Calculated properties

Compound, Space group, Functional, Volume [Å3/atom], experiment
Ag2Li2O3, "P-1, no. 2", r2SCAN, 12.5, -
CoZnS2, "Pna21, no. 33", r²SCAN+rVV10, 18.7, -
Au2LiAs, "C2, no. 5", PBE, 20.1, -
Cd2LaKS4, "R-3m, no. 166", r²SCAN+rVV10, 26.9, -
Mo2K3Br9, "P63/m, no. 176", r²SCAN+rVV10, 30.0, volume = 30.41 Å³/atom (diffraction)
CsCl-type RhSc, -, r2SCAN, 16.6, volume = 16.45 Å³/atom (diffraction)
Rh9Lu2B6, "P6/mmm, no. 191", r2SCAN, 13.3, -
Os2RuO6, "P42/mnm, no. 136", PBEsol, 10.5, -
AgK2F6, "I4/mmm, no. 139", r²SCAN+rVV10, 15.1, -
double perovskite InCuCs2Br6, -, HSEsol, 30.4, -
Ga2Pr, "P6/mmm, no. 191", r2SCAN, 22.9, volume = 22.83 Å³/atom (diffraction)
WOBr3, C2/m, r²SCAN+U+rVV10, 25.4, -
BPH2F6, "P1, no. 1", r²SCAN+D4, 11.5, -
Co4ZrP2, "P42/mnm, no. 136", r2SCAN, 12.0, -
UThC2, "I41/amd, no. 141", r2SCAN, 17.4, -
MnKO2, "Pmmn, no. 59", r²SCANh, 13.1, -
WTiCs2N4, "I-4, no. 82", PBE, 20.7, -
MoW2Te6, "Cmcm, no. 63", r²SCAN+rVV10, 25.7, -
K4SeBr2, "R-3m, no. 166", r²SCAN+rVV10, 36.1, -
MnAgCl3, "Pm-3m, no. 221", r²SCAN+U, 23.9, -
ZnBa, "Cmcm, no. 63", PBE, 35.5, -
SeOCl2, "P-1, no. 2", r²SCAN+D4, 24.9, -
Sn2GaNa, "C2221, no. 20", r2SCAN, 26.9, -
VF3, R-3c, r²SCAN+U, 12.6, volume = 12.95 Å³/atom (diffraction)